First-principles data

Formula & Space group & System & expt. & Theory & Volume [Å³/atom] \\
\hline
HfCd$_{6}$O$_{8}$ & Fm$\bar{3}$m & - & - & PBEsol & 13.6 \\
β-mercury(II) sulfide & F$\bar{4}$3m & - & volume = 25.05 Å³/atom (diffraction) & MACE-MPA-0 (machine-learned potential) & 27.1 \\
Rb$_{2}$SeCl$_{4}$IBr & I4mm & -1.2% biaxial strain in the (110) plane & - & PBEsol & 30.3 \\
KScPo2 & P63/mmc & - & - & vdW-DF-C09 & 34.0 \\